Computed values

Crystal	Space group	System	Theory	Result	experiment
TmRbO₂	R3̄m	-	r²SCAN	volume 16.4 Å³ per atom	volume 16.57 Å³/atom (diffraction)
patronite vanadium tetrasulfide	C2/c	600 K	r2SCAN+rVV10	median speed (heat carriers along the worst direction) 1.3 km/s; median lifetime (heat carriers along the worst direction) 7.5 ps	-
orthorhombic CaZrO3	Pnma	electrons	r2SCAN with spin–orbit coupling	Seebeck coefficient at 600 K (doping 1e+18 per cm³) -651 μV/K; Seebeck coefficient at 600 K (doping 1e+19 per cm³) -455 μV/K; Seebeck coefficient at 600 K (doping 1e+20 per cm³) -274 μV/K; Seebeck coefficient at 600 K (doping 1e+21 per cm³) -143 μV/K	-
CoMnSi	P6̄2m	-	GGA-PBEsol	resistivity at 300 K (a) 68 μΩ cm; resistivity at 300 K (c) 39 μΩ cm	-